First-principles data

We ran Boltzmann equation in r²SCAN on Mg3CdSe4 (P-43m) and found that its share of the lattice thermal conductivity that is tunnelling between modes at 300 K by the Boltzmann equation in r2SCAN is 1.36 %, its ratio of the best direction's lattice thermal conductivity to the worst's at 300 K by the Boltzmann equation in r2SCAN is 1.00, its lattice thermal conductivity in its worst direction at 300 K by the Boltzmann equation in r2SCAN is 9.35 W/(m K), its mean width of the phonons, as a share of their frequency, in r2SCAN at 300 K is 0.8 % and its mean lattice thermal conductivity at 300 K by the Boltzmann equation in r2SCAN is 9.35 W/(m K).

When CsMgP (P4/nmm, #129) (temperature: 300) is calculated with Boltzmann equation in r²SCAN+rVV10, the mean lattice thermal conductivity at 300 K by the Boltzmann equation in r2SCAN is 3.53 W/(m K), the lattice thermal conductivity in its worst direction at 300 K by the Boltzmann equation in r2SCAN is 1.51 W/(m K), the ratio of the best direction's lattice thermal conductivity to the worst's at 300 K by the Boltzmann equation in r2SCAN is 3.01, the mean width of the phonons, as a share of their frequency, at 300 K by the Boltzmann equation in r2SCAN is 1.52 % and the share of the lattice thermal conductivity that is tunnelling between modes at 300 K by the Boltzmann equation in r2SCAN is 1.86 %.

When ZrNiIr (Imma, #74) is calculated with DFT (r2SCAN), the shear modulus is 97 GPa and the Young's modulus is 254 GPa.

When Ac4GeSe3 (I4/mmm) is calculated with DFT (r2SCAN), the spin polarisation of the current, negative for the minority spin is 0.00 %, the lowest plasma frequency of any direction is 3.43 eV, the highest plasma frequency of any direction is 3.92 eV, the resistivity times mean free path is 24.7 10⁻¹⁶ Ω m², the resistivity times mean free path, along the best axis is 22.9 10⁻¹⁶ Ω m² and the resistivity times mean free path, along the worst axis is 29.3 10⁻¹⁶ Ω m².

When Zr2Cu7 (C2/m) is calculated with r²SCAN, for the best-conducting or the mean polarisation (remark: above a zero of ε1 at 3.39 eV that is too damped to count), the energy of the lowest plasmon for the best-conducting or the mean polarisation is 13.87 eV.

When MgRh₆GeAs₃ (P6̄m2, #187) is calculated with r²SCAN+rVV10, the formation energy is -0.60 eV/atom.

We ran r²SCANh, of the electrons alone, at long wavelengths on Li₂CdGeO₄ (Pmn2₁, #31) and found that its birefringence is 0.069 and its refractive index is 1.777.

When CaSb2O6 (P-31m) is measured, the band gap is 5.0 eV (powder, optical). When rosiaite-type calcium metaantimonate is calculated with hybrid DFT (HSE06), the calculated least direct gap is 5.10 eV and the calculated band gap with spin-orbit coupling is 4.79 eV.